Task: estimate the HSE06 result for wolframite InNbO4 (under biaxial strain of +2% in the (001) plane, other dimensions fixed).
Answer: computed band gap 4.66 eV

Task: estimate the HSE06 result for O9SrTa7 in P4/mmm, No. 123.
Answer: elastic constant C33 412.7 GPa, elastic constant C44 106.0 GPa, Poisson's ratio (Hill average) 0.249, longitudinal speed of sound in a polycrystal 6.097 km/s, transverse speed of sound in a polycrystal 3.523 km/s and elastic Debye temperature 500.8 K

Q: What does LDA give for Bi2P2TaTi3 in P3m1, No. 156?
A: The energy of formation is -0.74 eV per atom.

Q: What does r2SCAN give for SeSn2Te3Zn2 in R-3m, No. 166?
A: The density of states within about 0.2 eV of the Fermi level is 0.185 states/eV per atom.

Task: estimate the HISS result for Au4Mg3Nb in P4/mmm, No. 123.
Answer: computed band gap 0.00 eV

Experiment gives PuSb (Fm-3m) a volume of 30.15 Å³/atom (diffraction).
Task: estimate the LDA result for rock-salt PuSb.
Answer: volume 28.2 Å³ per atom

Q: What does HSE06 give for C3Mo2Zr4 in P3m1, No. 156 (at the lattice parameters of Ta4Mo2C3)?
A: The computed band gap is 0.00 eV.

Task: estimate the HSE06 result for NiO2Sr in Cmcm, No. 63.
Answer: largest spin moment on one atom 1.701 μB

Q: What does r2SCAN give for CoO6Sr3Zn in R-3c, No. 167 (spins antiparallel between neighbouring (0001) planes)?
A: The density of states within about 0.4 eV of the Fermi level is 0.290 states/eV per atom, the largest spin moment on one atom is 0.760 μB and the energy relative to the ferromagnetic start is 60.28 meV per Co atom.

Q: What does WC give for Cu2MgN4W in I-42m, No. 121?
A: The volume is 12.0 Å³ per atom.

Q: What does PBEsol give for Ge4TaZr5 in P4/m, No. 83 (+2% biaxial strain parallel to (001)) (remark: doubtful: the k-mesh, or the interpolation on it, may be too coarse)?
A: The density of states within about 0.2 eV of the Fermi level is 0.623 states/eV per atom.

Q: What does LDA+U give for IrPd2AgO6 in R3 (on the lattice of IrNi2AgO6)?
A: The density of states within about 0.2 eV of the Fermi level is 0.568 states/eV per atom.

Q: What does HLE17 give for AlCa2O6Ta in Fm-3m, No. 225 (remark: doubtful)?
A: The hole mass (harmonic mean over directions) is 1.341 m_e.

Q: What does v2-sregTM give for Ga2Mg5Bi in I4/mmm?
A: The density of states within about 0.2 eV of the Fermi level is 0.403 states/eV per atom.

Task: estimate the PET-OMAD-S+D3(BJ) (machine-learned potential) result for As2S7 in P-1, No. 2.
Answer: energy of formation -0.04 eV per atom

Measurements on GaLuO3 (phase not stated) find a density of 8.8 g/cm³.
Q: What does PBEsol give for GaLuO3 in P2/m, No. 10?
A: The density is 5.160 g/cm³, the mean distance to the nearest neighbour is 1.881 Å, the lattice constant a is 5.297 Å, the lattice constant b is 3.350 Å, the lattice constant c is 10.62 Å and the β of the conventional cell is 91.62 °.

Q: What does HSE06 give for Al2LaLuO6 in P-3m1, No. 164 (at p = 5 GPa)?
A: The change in volume is -2.688 %.

Task: estimate the TM result for As2CrSe6 in R3, No. 146 (at the lattice parameters of CrP2Se6).
Answer: density of states within about 0.2 eV of the Fermi level 0.640 states/eV per atom, spin polarisation near the Fermi level 49.36 % and largest spin moment on one atom 2.733 μB

Task: estimate the r2SCAN result for Hg2Mg2S5Sn in R3m, No. 160 (at p = 12 GPa).
Answer: density of states within about 0.2 eV of the Fermi level 0.138 states/eV per atom

Q: What does PBEsol give for Cd2SrTe4Y in P2/m, No. 10?
A: The elastic Debye temperature is 176.3 K.

Q: What does PBEsol give for Cd2Mg2Se3Te in P3m1, No. 156?
A: The onset of strong absorption (10 per μm) is 2.697 eV, the reflectance at 589 nm is 23.29 %, the refractive index at 589 nm is 2.842, the extinction coefficient at 589 nm is 0.243, the refractive index at 193 nm is 1.821 and the extinction coefficient at 193 nm is 1.970.

Task: estimate the r2SCAN result for Hg2S7Zn5 in I-4m2, No. 119 (under biaxial strain of -3% in the (001) plane, other dimensions fixed).
Answer: mean electron mass 0.20 electron masses

Q: What does HSE06 give for As2B7N3Sb2 in P1, No. 1?
A: The computed smallest direct gap is 2.272 eV and the median energy of the optical transitions is 6.400 eV.

Task: estimate the PBEsol result for Ru5SiSn2 in I4/mmm, No. 139 (remark: doubtful).
Answer: net moment 0.15 μB per atom

Task: estimate the LDA result for Y2ScZn6Al6 in Fmmm (-2.4% uniaxial strain along [001]).
Answer: density of states within about 0.4 eV of the Fermi level 0.280 states/eV per atom

Q: What does LDA give for Hf5Fe4Ga in P4/mmm (remark: without LO-TO splitting)?
A: The top optical phonon is 238 cm⁻¹.

Task: estimate the r2SCAN result for AgAl2CuO4 in P-6m2, No. 187.
Answer: density 5.746 g/cm³, mean distance to the nearest neighbour 1.918 Å, lattice constant a 2.863 Å, lattice constant c 11.78 Å and mean distance from the Al site to its 6 nearest neighbours 1.910 Å

Task: estimate the PBEsol result for NiV11 in Immm, No. 71 (remark: doubtful: the average over energy may be far from the value at the Fermi level itself, and can even change the other way).
Answer: density of states within about 0.4 eV of the Fermi level 1.229 states/eV per atom

Q: What does BLYP give for CaCoP2Rh in I-4m2, No. 119 (+0.75% biaxial strain parallel to (100))?
A: The net moment is 0.12 μB per atom.

Task: estimate the PET-OMat-S (machine-learned potential) result for Ag5Mg4Zr in P4/mmm, No. 123 (remark: doubtful: it relaxed to a cell whose proportions differ from the given one's by over 8%).
Answer: energy of formation -0.21 eV per atom

Q: What does WC give for Ba2CrNbO6 in Fm-3m, No. 225 (remark: not the ground state)?
A: The largest spin moment on one atom is 2.534 μB, the magnetocrystalline anisotropy (positive for an easy axis) is 0.000 meV/atom, the magnetocrystalline anisotropy per volume (positive for an easy axis) is 0.000 MJ/m³ and the orbital moment of the most magnetic element is -0.043 μB.

Task: estimate the PBEsol result for N4Ti7Zr in Amm2, No. 38 (ε_[100] = +2.4%, uniaxial).
Answer: density of states within about 0.4 eV of the Fermi level 0.539 states/eV per atom, energy relative to the unstrained cell 8.184 meV/atom and uniaxial stress, positive in tension 8.636 GPa